{"formula": "Au2Cu2Sn", "sg": "P4/mbm", "xc": "DFT (r2SCAN)", "volume [Å³/atom]": 16.4}
{"formula": "BaPb2", "sg": "Pnma", "xc": "HISS", "volume [Å³/atom]": 38.7}
{"formula": "Cd4ZnHgTe6", "sg": "P1", "xc": "DFT (PBEsol)", "volume [Å³/atom]": 33.1}
{"formula": "MnFe", "sg": "P-6m2", "xc": "PET-OMat-S (machine-learned potential)", "volume [Å³/atom]": 10.4}
{"formula": "Hf2VTa2C5", "sg": "Cm", "xc": "DFT (PBEsol)", "volume [Å³/atom]": 11.0}
{"formula": "GdAg2", "sg": "I4/mmm", "experimental value": "volume 21.84 Å³/atom (diffraction)", "xc": "DFT (r2SCAN)", "volume [Å³/atom]": 21.7}
{"formula": "Ca2Mn3FeC4", "sg": "C2", "xc": "PET-OMat-S (machine-learned potential)", "volume [Å³/atom]": 11.5}
{"formula": "Y2ZnIn", "sg": "P4/mmm", "xc": "DFT (r2SCAN)", "volume [Å³/atom]": 24.5}
{"formula": "HfFe4Ge6", "sg": "I-42m", "xc": "PET-OMat-S (machine-learned potential)", "volume [Å³/atom]": 14.9}
{"formula": "La6GeTe5", "sg": "C2/m", "xc": "DFT (r2SCAN)", "volume [Å³/atom]": 33.9}
{"formula": "NaCuZrTe3", "sg": "Pnma", "xc": "hybrid DFT (HSE06)", "volume [Å³/atom]": 27.8}
{"formula": "Zn2MgCdS3Se", "sg": "Pm", "xc": "DFT (r2SCAN)", "volume [Å³/atom]": 22.4}
{"formula": "Fe3AlSi2", "sg": "P6/mmm", "xc": "DFT (r2SCAN)", "volume [Å³/atom]": 13.3}
{"formula": "Mg2Hg4S2TeSe3", "sg": "P1", "xc": "DFT (r2SCAN)", "volume [Å³/atom]": 28.1}
{"formula": "Ga5P2Sb3", "sg": "Imm2", "xc": "DFT (PBEsol)", "volume [Å³/atom]": 24.8}
{"formula": "CaAu2SiSe4", "sg": "I222", "xc": "PBEsol+D3(BJ)", "volume [Å³/atom]": 23.0}
{"formula": "Fe2Pt3Ni4", "sg": "C2/m", "xc": "PET-OMat-S (machine-learned potential)", "volume [Å³/atom]": 12.8}
{"formula": "Lu3Sb3TeO12", "sg": "P1", "xc": "r2SCAN+D3(BJ)", "volume [Å³/atom]": 13.4}
{"formula": "Sc6N5", "sg": "C2/m", "xc": "MACE-MPA-0 (machine-learned potential)", "volume [Å³/atom]": 12.7}
{"formula": "Zr3Ir2PdAl3", "sg": "P-62m", "xc": "DFT (PBEsol)", "volume [Å³/atom]": 17.1}
{"formula": "TiVAl2", "sg": "I4/mmm", "xc": "DFT (r2SCAN)", "volume [Å³/atom]": 15.0}
{"formula": "InGa3N3As", "sg": "Cm", "xc": "MACE-MPA-0 (machine-learned potential)", "volume [Å³/atom]": 15.5}
{"formula": "HfZrTi6Ge4", "sg": "Amm2", "xc": "DFT (r2SCAN)", "volume [Å³/atom]": 17.1}
{"formula": "Ga2SeSTe", "sg": "Cc", "xc": "DFT (r2SCAN)", "volume [Å³/atom]": 27.5}
{"formula": "PdCu3Ag5", "sg": "Imm2", "xc": "MACE-MPA-0 (machine-learned potential)", "volume [Å³/atom]": 15.8}
{"formula": "Sc4S4Se", "sg": "P-1", "xc": "MACE-MPA-0 (machine-learned potential)", "volume [Å³/atom]": 20.4}
{"formula": "Sr2NiRu3Ge4", "sg": "C222", "xc": "SOGGA", "volume [Å³/atom]": 18.2}
{"formula": "NiCu6Ru2", "sg": "Immm", "xc": "PET-OMat-S (machine-learned potential)", "volume [Å³/atom]": 12.3}
{"formula": "BeH2", "sg": "I-42d", "experimental value": "BeH2 (Ibam): volume 8.09 Å³/atom (diffraction)", "xc": "PET-OMat-S (machine-learned potential)", "volume [Å³/atom]": 8.1}
{"formula": "W3VSe5Te3", "sg": "Pm", "xc": "rev-vdW-DF2", "volume [Å³/atom]": 22.4}
{"formula": "Ba2Pt3Cu", "sg": "R-3m", "xc": "r2SCAN+SOC", "volume [Å³/atom]": 20.9}
{"formula": "HfVO4", "sg": "Pmc2_1", "xc": "PET-OMat-S (machine-learned potential)", "volume [Å³/atom]": 18.6}